In the lab, CrB (Cmcm) shows a formation enthalpy of -75.31 kJ/mol (298 K). r²SCANh predicts that orthorhombic CrB (Cmcm, no. 63) has a formation energy of -0.23 eV/atom.

In experiments on GeP (C2/m), the band gap is 0.9 eV. BLYP predicts that monoclinic GeP (remark: it relaxed far from the starting structure) has a theoretical least direct gap of 1.55 eV.

In experiments on Y2Ti2O7 (Fd-3m), the C44 is 97.2 GPa (at room temperature, by resonant ultrasound spectroscopy, on a single crystal). revPBE+D3 gives pyrochlore Y2Ti2O7 an elastic constant C33 of 339 GPa, an elastic constant C44 of 97.9 GPa and an elastic constant C66 of 97.9 GPa.

As measured, Ba3NiTa2O9 (P-3m1) has a = 5.755, c = 7.075 Å (diffraction). r2SCAN gives trigonal Ba3NiTa2O9 (P-3m1, no. 164) a lattice constant a of 5.757 Å and a lattice constant c of 7.083 Å.

LDA gives monoclinic TlAsS2 (P21/c, no. 14) a formation energy of -0.25 eV/atom.

B3LYP gives tetragonal Mn3Ta2O8 (I41/a, no. 88) a theoretical band gap of 3.89 eV.

In the lab, Th7Rh3 (P63mc) shows a formation enthalpy of -757.3 kJ/mol (hexagonal, 298 K). rev-vdW-DF2 predicts that hexagonal Th7Rh3 (P63mc, no. 186) has a formation energy of -0.57 eV/atom.

r²SCAN0 predicts that barite (BaSO4) has a theoretical band gap of 9.44 eV.

vdW-DF-cx predicts that monoclinic KCu4AsS4 (P21, no. 4) has a formation energy of -0.40 eV/atom.

When Bi2I4O13 (P212121) is measured, the volume is 15.62 Å³/atom (163 K, diffraction). optB88-vdW gives orthorhombic Bi2I4O13 (P212121, no. 19) a volume of 15.8 Å³/atom.

HSEsol gives tetragonal FeSb2O4 (P42/mbc, no. 135) a highest phonon at Γ with LO-TO splitting of 762 cm⁻¹.

In experiments on NaNiO2 (C2/m), a = 5.321, b = 2.844, c = 5.582 Å (powder diffraction, on the paper's own axes). revTPSS gives monoclinic NaNiO2 a lattice constant a of 5.353 Å, a lattice constant b of 2.843 Å, a lattice constant c of 5.572 Å and a cell angle β of 110.58 degrees.

RPBE gives orthorhombic Cs2AgF4 (Cmce, no. 64) a formation energy of -2.03 eV/atom.

Experimentally, Nb2C (phase not stated) has a formation enthalpy of -45.4 kcal/mol (298 K). MS2 predicts that Nb2C (Pnma) has a formation energy of -0.52 eV/atom.

Experiment gives Ba2YGaTe5 (Cmc21) a volume of 34.73 Å³/atom (153 K, diffraction). r²SCAN+D3 predicts that orthorhombic Ba2YGaTe5 (Cmc21, no. 36) has a volume of 35.4 Å³/atom.

In experiments on BaSm2ZnO5 (Pnma), a = 12.588, b = 5.812, c = 7.205 Å (diffraction, on the paper's own axes). r²SCAN+rVV10 predicts that orthorhombic BaSm2ZnO5 (Pnma, no. 62) has a lattice constant a of 12.512 Å, a lattice constant b of 5.789 Å and a lattice constant c of 7.170 Å.

r²SCAN+rVV10 gives full-Heusler Pd2HfIn a formation energy of -0.75 eV/atom.

When GeO2 (P42/mnm) is measured, the bulk modulus is 265 GPa (rutile, single crystal, isothermal, K' assumed 4, diamond anvil cell XRD). PBEsol, Reuss's bound at 300 K, on the crystal relaxed again in that gives rutile GeO2 (P42/mnm) a bulk modulus of 209 GPa.

In the lab, TmPO4 (I41/amd) shows a volume of 11.62 Å³/atom (diffraction). r2SCAN predicts that tetragonal TmPO4 (I41/amd, no. 141) has a volume of 11.5 Å³/atom.

Experiment gives RbY(TeO3)2 (Pnma) a volume of 17.90 Å³/atom (298 K, diffraction). HSE06 predicts that orthorhombic RbY(TeO3)2 (Pnma, no. 62) has a volume of 19.0 Å³/atom.

r2SCAN predicts that hexagonal Fe2BP3O12 (P63/m, no. 176) has a theoretical least direct gap of 2.31 eV.

r²SCAN+D3 predicts that cubic Pd2HfGa (Fm-3m, no. 225) has a lattice constant a of 6.343 Å.

SCAN predicts that orthorhombic CaZn2 (Imma, no. 74) has an isotropic shear modulus of 28.8 GPa, an isotropic Young's modulus of 73.0 GPa, an isotropic Poisson's ratio of 0.267, an elastic constant C11 of 121 GPa, an elastic constant C12 of 14.7 GPa and an elastic constant C13 of 39.7 GPa.

Measurements on CaCl2 (Pnnm) find a formation enthalpy of -795 kJ/mol (hydrophilite, 298 K). r²SCANh predicts that hydrophilite (CaCl2) has a formation energy of -2.76 eV/atom.